Task: estimate the r2SCAN result for lonsdaleite (C).
Answer: theoretical Eg 3.57 eV
Measurements on C (diamond, Fd-3m) find a band gap of 5.4 eV (300 K).

Q: What does PBE give for TiSiO4 (P-42_1m) (on the lattice of GeSiO4)?
A: The mean nearest-neighbour distance is 1.792 Å and the ⟨dNN⟩ (Ti site, 6-fold coordination) is 1.928 Å.

Task: estimate the PBE result for Na2MnNiO4 (I-4m2) (-1.6% biaxial strain in the (100) plane).
Answer: density of states within about 0.2 eV of the Fermi energy 0.260 states/eV per atom, spin polarization near the Fermi level 25.35 % and highest spin moment of any atom 3.336 μB

Q: What does PBEsol give for Ta2O5 (Pmm2) (-2.4% uniaxial strain along [010])?
A: The electron band mass is 0.59 m_e.

Q: What does PBE give for γ′-TiCo3?
A: The atomic volume is 11.8 A^3/atom.
Experiment gives it a volume of 11.80 Å³/atom (diffraction).

Q: What does PBE+D3(BJ) give for W2V2S3Se5 (P3m1)?
A: The density of states within about 0.4 eV of the Fermi energy is 0.290 states/eV per atom, the spin polarization near the Fermi level is -20.88 % and the highest spin moment of any atom is 0.770 μB.

Q: What does HSE06@PBE give for MgCd3Zn2S6 (P3m1) (-1.5% uniaxial strain along [1-100])?
A: The theoretical lowest direct bandgap is 2.227 eV.

Task: estimate the PBE result for NbP (Fm-3m).
Answer: atomic volume 16.4 A^3/atom